First-principles data

Task: estimate the DFT (PBEsol) result for PTO (PbTiO₃) in P4mm (ε_biax = +2% in the (001) plane).
Answer: strain along the (001) plane normal -3.999 %

Q: What does DFT (PBEsol) give for half-Heusler TiNiSi (P = 5 GPa)?
A: The calculated E_g (direct) is 1.253 eV.

As measured, NaF (Fm-3m) at ambient pressure has a band gap of 11.5 eV (approximate value).
Q: What does HSE06@PBE give for rock-salt sodium fluoride (P = 4.5 GPa)?
A: The calculated E_g (direct) is 8.986 eV.

Q: What does r2SCAN meta-GGA give for cubic aluminium phosphide?
A: The volume per atom is 20.5 Å³/atom.

In the lab, Na3Sb (hexagonal, Na3As type, P63/mmc) shows a band gap of 1.1 eV (n-type).
Task: estimate the GW (G0W0@PBE) result for hexagonal sodium antimonide in P6₃/mmc (ε_biax = +2% in the (0001) plane).
Answer: calculated band-gap energy 0.86 eV

When TiZn3 (Pm-3m) is measured, the volume is 15.20 Å³/atom (diffraction).
Task: estimate the DFT (PBE) result for L12 TiZn₃.
Answer: volume per atom 15.1 Å³/atom

Measurements on CdF2 (Fm-3m) find a band gap of 8.0 eV (cubic fluorite).
Task: estimate the HSE06@PBE result for fluorite cadmium(II) fluoride in Fm3̄m.
Answer: calculated band-gap energy 5.10 eV

Task: estimate the DFT (PBEsol) result for ordered AlSb₀.₂₅As₀.₇₅ in I4̄2m.
Answer: mass density 3.865 g/cm^3, mean NN distance 2.487 Å, lattice parameter a 5.806 Å, c 11.59 Å and avg. NN distance at the Sb site (4 neighbors) 2.630 Å